We ran r²SCAN+rVV10 on AuBrF2 in C2/m and found that its volume is 19 Å³/atom.

When Na6PoO6 in R-3 is calculated with r2SCAN, the volume is 14 Å³/atom.

We ran r2SCAN on As2CaO8Zr in C2/m and found that its volume is 14 Å³/atom.

We ran r²SCAN+rVV10 on C8H10N4 in P21/c and found that its volume is 8 Å³/atom. Measurements on it find a volume of 9.41 Å³/atom (293 K, diffraction).

We ran r2SCAN on KInCr2O8 in R-3 and found that its volume is 14 Å³/atom.

When HfFeNiAl in F-43m is calculated with r2SCAN, the volume is 14 Å³/atom.

We ran r²SCAN+rVV10 on CoMnSe2 in P-4m2 and found that its volume is 22 Å³/atom.

We ran r²SCAN+rVV10 on Cu2MgSnTe4 in Pmn21 and found that its volume is 30 Å³/atom.

When As2GePd6 in P-62m is calculated with r2SCAN, the volume is 15 Å³/atom.

We ran r2SCAN on Fe6GaIr in R-3m and found that its volume is 13 Å³/atom.

When Ba6Zn5 in Immm is calculated with r2SCAN, the volume is 37 Å³/atom.

When As3Ba2Ti in Cmcm is calculated with r²SCAN+rVV10, the volume is 28 Å³/atom.